MACE-MPA-0 (machine-learned potential) gives B3N2P (space group Imm2) an atomic volume of 8.1 Å^3/atom. LDA gives InGa5P6 (space group P31m) a conduction-band effective mass of 0.13 m0. HSE06 gives Na2Cu2ZrTe4 (space group C2/m) a formation energy from the elements of -0.81 eV atom⁻¹. HSE06 predicts that CrTiCN (space group R3m) (at 7.5 gigapascals) has a net magnetization of 0.70 Bohr magnetons per atom. HISS+SOC gives CaBiS3 (space group C2/m) (lattice parameters set to CaBiSe3 values) a calculated smallest valence-to-conduction band gap at the same k-point of 2.023 eV. PBEsol gives Sc2IrSn (space group P4/mmm) (remark: without LO-TO splitting) a maximum zone-center phonon frequency (no LO-TO splitting) of 271 cm^-1. BLYP predicts that Tl3In2I5 (space group C2/m) (remark: doubtful) has a conduction-band effective mass of 0.31 m0. When TiO2 (Pbcn) is measured, the band gap is 3.18 eV (powder, nanostructure, valence-loss EELS and UV-VIS diffuse reflectance). GLLB-SC predicts that TiO2-II (space group Pbcn) has a calculated band gap of 4.78 eV. PBEsol+DMFT gives V2W3N5 (space group P-6m2) a calculated band gap of 0.00 eV. r2SCAN predicts that AlB3Sb3As (space group Cm) has an atomic volume of 19.4 Å^3/atom. vdW-DF3-opt2 predicts that Ti2W (space group C2/m) has a calculated band gap of 0.00 eV. PET-OMat-S (machine-learned potential) predicts that Cs4STe (space group R-3m) has an elastic tensor component C44 of 5.79 GPa, a Poisson's ratio ν_H in the Hill approximation of 0.348, a longitudinal acoustic velocity (polycrystalline average) of 2.153 km s⁻¹, a polycrystalline shear wave velocity of 1.041 km s⁻¹ and a Debye temperature Θ_D from the average sound velocity of 92.43 K. r2SCAN predicts that Ba6S5Te (space group C2/m) has a formation energy from the elements of -2.37 eV atom⁻¹. r2SCAN predicts that Ba3SrO8 (space group Imm2) has an orientationally averaged effective hole mass (harmonic average) of 2.527 m0, a Hill shear modulus of 13.76 GPa, an E_Hill of 36.84 GPa, a highest Γ-point phonon frequency of the simulation cell of 903.2 cm^-1, a Poisson's ratio ν_H in the Hill approximation of 0.339 and a longitudinal acoustic velocity (polycrystalline average) of 3.592 km s⁻¹. HSE06 predicts that ZrNbSiC (space group P-6m2) (on the lattice of ZrNbAlC) has a density of states within about 0.2 eV of the Fermi energy of 0.397 states/eV per atom. PET-OMat-S (machine-learned potential) predicts that ZnHg2S3 (space group Cc) has a bulk elastic modulus of 55 GPa. r2SCAN+SOC gives Heusler NbCo2Al a calculated band gap of 0.00 eV. B3LYP+SOC gives Cd2Sn2AsSb3 (space group C2) (+3% uniaxial strain along [100]) (remark: doubtful: the k-mesh, or the interpolation on it, may be too coarse) a calculated band gap of 0.42 eV. PBEsol predicts that CsRb2YI6 (space group R3) has an elastic tensor component C33 of 8.63 GPa, an elastic tensor component C44 of 3.91 GPa, a Poisson's ratio ν_H in the Hill approximation of 0.369, a longitudinal acoustic velocity (polycrystalline average) of 1.861 km s⁻¹, a polycrystalline shear wave velocity of 0.849 km s⁻¹ and a Debye temperature Θ_D from the average sound velocity of 76.37 K. PET-OMat-S (machine-learned potential) gives CdBe4SSe4 (space group I-4m2) an atomic volume of 18.8 Å^3/atom. HSE06 predicts that Sc4GaAlN6 (space group Amm2) (lattice parameters set to Sc4InAlN6 values) has a calculated smallest valence-to-conduction band gap at the same k-point of 1.796 eV. Measurements on unstrained HoCo3B2 (phase not stated) find an ordered moment of 5.08 μB (for Ho, 4.5 K, neutron diffraction). HSE06 gives HoCo3B2 (space group P6/mmm) (uniaxially strained by +3% along [11-20], zero transverse strain) a maximum local spin moment of 3.960 μB. r2SCAN gives Fe4SbAs (space group Imma) a lowest optical phonon frequency at Γ (imaginary shown as negative) of 93.09 cm^-1. TASK gives Ca3NbN3 (space group Cmcm) a calculated band gap of 1.24 eV.